| Crystal | Symmetry | System | Method | Remark | Calculated VBM–CBM gap [eV] | experiment |
|---|---|---|---|---|---|---|
| ScZrRu2 | P4/mmm | - | LDA | - | 0.00 | - |
| ScFeB2O6 | R-3 | - | DSH | not the ground state | 5.94 | - |
| MgGa2O4 (magnesium gallate) | Cmcm | - | r2SCANh | - | 4.54 | - |
| ordered RbLiCdSe1.5S0.5 | C2 | - | optB88-vdW | - | 1.59 | - |
| TiTaMg2 | P4/mmm | - | HISS | - | 0.00 | - |
| ScTe2 | P-1 | - | LDA | - | 0.00 | - |
| Sr2PtCu | R3m | constrained to the Sr2NiCu lattice | SCAN+rVV10 | - | 0.00 | - |
| HgZn7S6Te2 | P3m1 | +3% biaxial strain in the (0001) plane | HSE06 | - | 1.08 | - |
| w-boron nitride | P63mc | [11-20]–[1-100] shear strain: +1.5% | non-SCC DFTB (tight binding) | - | 8.68 | unstrained BN (hexagonal (hBN), P63/mmc): optical gap 5.9 eV (electron energy loss spectroscopy) |
| BaZrAs2O8 | C2/m | - | DD-r2SCANH | - | 7.45 | - |
| rhombohedral Al4C3 | R-3m | +1.8% shear strain between [0001] and [11-20] | PBEsol0 | - | 2.82 | unstrained Al4C3 (R-3m): band gap 2.0 eV (approximate value) |
| Ca3Ga2P4 | C2/c | - | HSE06 | - | 1.68 | - |
| Hf2GePtS8 | C2/m | constrained to the Hf2SnPtS8 lattice | LC-ωPBE | - | 5.68 | - |
| LaInO3 (lanthanum indate) | P63/mmc | - | PBEsol | - | 2.23 | - |
| gamma-InSe | R3m | at 6 GPa | r2SCAN+D3(BJ) | - | 1.10 | InSe (rhombohedral, R3m) at ambient pressure: band gap 1.32 eV (indirect) |
| 2H-barium nickelate | P63/mmc | under uniaxial strain of -1% in the [0001] direction | PBEsol | - | 1.07 | - |
| CrPt2 | Immm | - | SG4 | not the ground state; doubtful | 0.00 | - |
| AgRhPbS4 | Imma | - | PBE0-1/3 | - | 1.91 | - |
| Ga2AlBSb4 | P3m1 | biaxially strained by +2% in the (0001) plane | rev-vdW-DF2 | - | 0.00 | - |
| Au2AsPO8 | C2 | under uniaxial strain of +1.2% in the [010] direction | HSE06 | - | 3.60 | - |
| CuHg2InSe4 | Cm | - | vdW-DF3-opt1 | - | 0.00 | - |
| Ti3Si4C7 | R3m | - | r2SCAN | - | 1.06 | - |
| AlB3As2P2 | Fmm2 | - | GW (G₀W₀@r2SCAN) | - | 1.41 | - |
| MgCdZnO3 | P3m1 | P = 15 GPa | PBEsol0 | - | 2.71 | - |